DFT results

compound  symmetry  case  theory  remark  result  expt.
Sr2SiCN4  C2/m  ε_biax = -0.8% in the (001) plane  HSE06@PBE  -  computed band-gap energy 2.6 eV  -
NiPt2Fe  P4/mmm  (001) biaxial strain, ε_∥ = +1.5%, ε_⊥ = 0  LDA (VWN)  -  magnetic moment 1.2 μB per atom  -
CuMn7O8  P4/mmm  -  r2SCAN+rVV10  not the ground state  mean atomic volume 11 Å^3/atom  -
GePb2C2Sn  I-4m2  -  r2SCAN meta-GGA  -  density of states within about 0.2 eV of the Fermi energy 0.412 states/eV per atom  -
Mg5Zr3  I4/mmm  -  r2SCAN meta-GGA  -  density of states within about 0.2 eV of the Fermi energy 0.959 states/eV per atom  -
PbS (lead(II) sulfide)  Amm2  -  evGW@r2SCAN  -  computed E_g^dir 1.142 eV  PbS (rocksalt, Fm-3m): smallest direct gap = 0.41 eV (300 K, direct)
C12H16NiO2S8  P-1  at a pressure of 4 GPa  DD-r2SCANH  -  computed E_g^dir 1.081 eV  -
A15 IrCr3  -  at a pressure of 15 GPa  MS2  -  mean atomic volume 11 Å^3/atom  IrCr3 (Pm-3n) at ambient pressure: volume = 12.71 Å³/atom (diffraction)
In6PAs2Sb3  P1  -  r2SCAN meta-GGA  -  mean atomic volume 31 Å^3/atom  -
ZnZrF6 (zinc hexafluorozirconate)  P-31c  -  HSE06+BSE  -  exciton binding energy (lowest direct state) 2.240 eV; lowest optically allowed excitonic transition energy 6.271 eV; RI at 589 nm (incl. excitons) 1.568  -
TaLa2LiO6  P21/c  at a pressure of 6 GPa  HSE06 hybrid DFT  doubtful  directionally averaged hole effective mass (harmonic mean) 1.419 m0  -
Sc2S2Te  P-3m1  -  SOGGA  -  effective mass of electrons 0.79 m0  -
H-type lanthanum disilicate  -  +0.75% strain applied along the [010] axis  r2SCAN meta-GGA  -  strain energy 0.346 meV per atom; uniaxial tensile stress (negative in compression) 1.105 GPa  -
NbOI2 (niobium oxide diiodide)  C2/m  -  SCAN+rVV10  -  mean atomic volume 27 Å^3/atom  -
Fe2AsI  R3m  at a pressure of 1.5 GPa  DFT-LDA  -  magnetic moment 0.5 μB per atom  -
WNbTa6C4N4  Fmm2  -1% strain applied along the [010] axis  r2SCAN meta-GGA  -  density of states within about 0.4 eV of the Fermi energy 0.426 states/eV per atom; strain energy 1.844 meV per atom; uniaxial tensile stress (negative in compression) -5.446 GPa  -
Mo3TaSe6Te2  Cm  -  rVV10  -  density of states within about 0.4 eV of the Fermi energy 0.415 states/eV per atom  -
Ti2InSi  P4/mmm  -  r2SCAN meta-GGA  -  c13 73.33 GPa; c33 218.4 GPa; c44 76.55 GPa; ν_VRH 0.311; polycrystalline longitudinal sound velocity 5.644 km/s; isotropic aggregate V_S 2.955 km/s  -
Nb6FeSn2  P-62m  -  OFR2  doubtful: it includes the strain energy of another functional's geometry  enthalpy of formation -0.1 eV atom⁻¹  -
Cu2Pt3Ir2  R3m  -  rMS-RPBEl  doubtful: it includes the strain energy of another functional's geometry  enthalpy of formation 0.0 eV atom⁻¹  -
tetragonal potassium manganese fluoride  I4/mcm  +1.5% strain applied along the [001] axis  r2SCAN meta-GGA  not the ground state  maximum atom-resolved spin moment 4.250 μ_B  KMnF3 (Pnma): ordered moment = 4.8 μB (for Mn, give or take 0.2, at 10 K, by neutron diffraction, on a powder)
Mg3Cd5S7Te  Cm  -  GW (G0W0 from r2SCAN)  -  computed E_g^dir 2.732 eV; median photon energy of the optical transitions 7.296 eV  -
LiScO2 (lithium scandate)  R-3m  -  r2SCAN+D3(BJ)  -  enthalpy of formation -3.1 eV atom⁻¹  -
Hg4CdSe2Te3  C2/m  -  SevenNet-0 (machine-learned potential)  -  enthalpy of formation -0.1 eV atom⁻¹  -
Al2In2BP5  Cm  ε_biax = +1.2% in the (010) plane  PET-MAD-S 1.6 (machine-learned potential)  -  strain energy 3.331 meV per atom; mean in-plane stress (negative in compression) 2.161 GPa  -
WCo3  R-3m  -  N12  -  density of states within about 0.4 eV of the Fermi energy 0.869 states/eV per atom; spin polarisation of the electronic states near the Fermi level -7.58 %; maximum atom-resolved spin moment 0.357 μ_B  -
InGa3Te2Se2  Cm  -  TASK  -  directionally averaged hole effective mass (harmonic mean) 0.407 m0  -
HfTiGe2O8  Imm2  -0.75% biaxial strain in the (001) plane  HSE06 hybrid DFT  -  computed E_g^dir 3.472 eV; strain energy 1.537 meV per atom; mean in-plane stress (negative in compression) -2.970 GPa  -
Ir3Ta  I4/mmm  -  MACE-MPA-0 (machine-learned potential)  -  mean atomic volume 15 Å^3/atom  Ir3Ta (Pm-3m): volume = 14.70 Å³/atom (diffraction)
MgCo2Cd  P4/mmm  -  MACE-MPA-0 (machine-learned potential)  not the ground state; without LO-TO splitting  highest-frequency Γ mode without LO–TO splitting 287 cm-1  -
AlMn2  I4/mmm  -  DFT (PBEsol)  -  c13 174.1 GPa; c33 302.3 GPa; c44 195.2 GPa; ν_VRH 0.238; polycrystalline longitudinal sound velocity 7.845 km/s; isotropic aggregate V_S 4.597 km/s  -
NiPt2Co3  P3m1  -  PBEsol+SOC  -  density of states within about 0.2 eV of the Fermi energy 1.077 states/eV per atom; maximum atom-resolved spin moment 1.884 μ_B; maximum absolute m_orb over all atomic sites 0.091 μ_B  -